Computed values

NdOS2Sc (P4/nmm)
functional: HSE06
largest on-site spin moment: 2.820 μ_B

CsK2MnSe4 (I-42m)
functional: r2SCAN
largest on-site spin moment: 2.342 μ_B

MgO5V2 (Cmcm), -1.2% uniaxial deformation along [001]
functional: r2SCAN
largest on-site spin moment: 1.023 μ_B
strain-induced change in total energy: 0.740 meV/atom
σ (uniaxial, tension positive): -1.347 GPa

Rb2UBr6 (Fm-3m), +4.5% biaxial strain in the (001) plane
functional: r2SCAN
largest on-site spin moment: 2.128 μ_B
strain-induced change in total energy: -31.83 meV/atom
⟨σ∥⟩ (tension positive): 0.480 GPa

Cr2O5Sr (P21/m)
functional: LDA
largest on-site spin moment: 1.681 μ_B

CuZrF6 (copper(II) hexafluorozirconate) (P-1)
functional: PBE0-1/3
largest on-site spin moment: 0.882 μ_B

Ga3MnSr (Pm-3m)
functional: HSE06
largest on-site spin moment: 3.217 μ_B

U4Te3O4 (I4/mmm), +4.5% uniaxial strain along [001], other dimensions held
functional: optPBE-vdW
largest on-site spin moment: 2.483 μ_B

AgCrTe2 (Cm)
functional: LDA
remark: not the ground state
largest on-site spin moment: 2.968 μ_B

Ba3CaO8Rh2 (P-3m1)
functional: r2SCAN
largest on-site spin moment: 0.556 μ_B

trigonal iron thiogallate, (10-10)-layered antiferromagnetic order
functional: HSE06
largest on-site spin moment: 3.511 μ_B

wolframite-type nickel(II) molybdate (P2/c)
functional: optB88-vdW
largest on-site spin moment: 1.492 μ_B
experimental value: NiMoO4 (C2/m): ordered moment = 1.45 μB (for Ni, 1.5 K, neutron powder diffraction)

CoPt3 (Pm-3m), -0.75% uniaxial deformation along [110]
functional: BEEF-vdW
largest on-site spin moment: 2.036 μ_B
σ (uniaxial, tension positive): -1.870 GPa
experimental value: unstrained CoPt3 (Pm-3m): ordered moment = 1.64 μB (for Co, polarized neutron diffraction)

Mg4NiO5 (C2/m), ↑↑↓ spin order
functional: PBEsol+SOC
largest on-site spin moment: 1.520 μ_B
largest single-atom μ_orb (magnitude): 0.131 μ_B
ΔE with respect to the FM-start solution: 8.090 meV per Ni atom

NpSi2 (C2/c), +3% biaxial strain in the (001) plane
functional: PBEsol
remark: doubtful: the result may have an error that comes from the set-up or the analysis
largest on-site spin moment: 3.426 μ_B

CoY3Zn2 (P4/mmm), P = 1 GPa
functional: PBEsol+SOC
largest on-site spin moment: 0.700 μ_B
largest single-atom μ_orb (magnitude): 0.051 μ_B

CrF6Pt (P-1), keeping the CuPtF6 lattice
functional: PBEsol
remark: doubtful
largest on-site spin moment: 2.254 μ_B

FeO6Sr2Zn (Fm-3m)
functional: HSE06
largest on-site spin moment: 2.736 μ_B

langasite-type Fe3NbO14Si2Sr3, ↑↑↓ spin order
functional: PBEsol+SOC
remark: doubtful: differences from other cells or methods may come from unequal k-meshes, smearings or other settings
largest on-site spin moment: 3.876 μ_B
experimental value: Fe3NbO14Si2Sr3 (P321): ordered moment = 3.87 μB (for Fe, 1.8 K, neutron powder diffraction)

EuHCl (P4/nmm), -0.5% uniaxial strain along [110]
functional: HSE06
largest on-site spin moment: 6.814 μ_B

BrCs2F6Fe (I4/mmm), +2.4% uniaxial deformation along [110]
functional: PBEsol
largest on-site spin moment: 4.048 μ_B
strain-induced change in total energy: 0.999 meV/atom
σ (uniaxial, tension positive): 0.895 GPa

Cs2Li2O4Rh (Immm), +1% (001) biaxial strain
functional: r2SCAN
largest on-site spin moment: 0.584 μ_B
strain-induced change in total energy: 1.200 meV/atom
⟨σ∥⟩ (tension positive): 1.448 GPa

Mg5MnS6 (C2/m)
functional: LDA
largest on-site spin moment: 4.216 μ_B

CrF6K (R-3), all spins aligned parallel
functional: r2SCAN
largest on-site spin moment: 0.850 μ_B